Computed values

crystal	space group	case	method	remark	total (electronic + ionic) dielectric constant	expt.
smithsonite (ZnCO3)	R-3c	at 10 GPa	DFT-PBEsol	-	9.2	ZnCO3 (R-3c) at ambient pressure: static permittivity 9.58 (powder, coaxial line at 900 MHz)
AlAs	-	-3% biaxial strain in the (001) plane, other dimensions held	DFT-PBE	-	11.0	unstrained AlAs (zincblende, F-43m): static permittivity 10 (low frequency)
MgSiSb2	I-42d	-	DFT-PBEsol	doubtful	14.8	-
anti-CdCl2-type Cs2O	R-3m, rhombohedral	-3.6% biaxial strain in the (0001) plane	DFT-PBEsol	doubtful	11.3	-
ThGeO4	I41/a	+1.5% biaxial strain in the (001) plane	DFT-PBEsol	-	20.4	-
Na2Be3S4	P-6m2, hexagonal	-	DFT-PBEsol	-	6.5	-
Cu2InAlO4	C2/m	-	DFT-PBE	doubtful	9.5	-
ordered AlP0.75As0.25	Cm, monoclinic	+3.6% biaxial strain in the (001) plane, other dimensions held	DFT-PBE	-	11.4	-
GaP	-	-	DFT (LDA)	-	12.5	static permittivity 11.11 (zinc blende, 300 K)
YScAlN3	P3m1	-	DFT-PBE	doubtful	44.0	-
nitratine (NaNO3)	R-3c	+2.4% biaxial strain in the (0001) plane	DFT-PBEsol	-	5.6	unstrained NaNO3 (R-3c): static permittivity 6.85 (powder, 292 K, radio-frequency dielectric measurement)
GaN	-	-	DFT-PBEsol	-	10.4	static permittivity 8.9 (wurtzite)
Sc2InAlN4	Pmmm	at 10 GPa	DFT-PBEsol	doubtful	54.7	-
cotunnite-type ZrO2	-	-	DFT-PBEsol	-	27.2	ZrO2 (phase not stated): static permittivity 25 (gate dielectric)
LaSF	P4/nmm	-	DFT-PBEsol	doubtful	17.3	-
CaCl2-type CaBr2	-	-1% uniaxial strain along [010]	DFT-PBEsol	-	7.6	-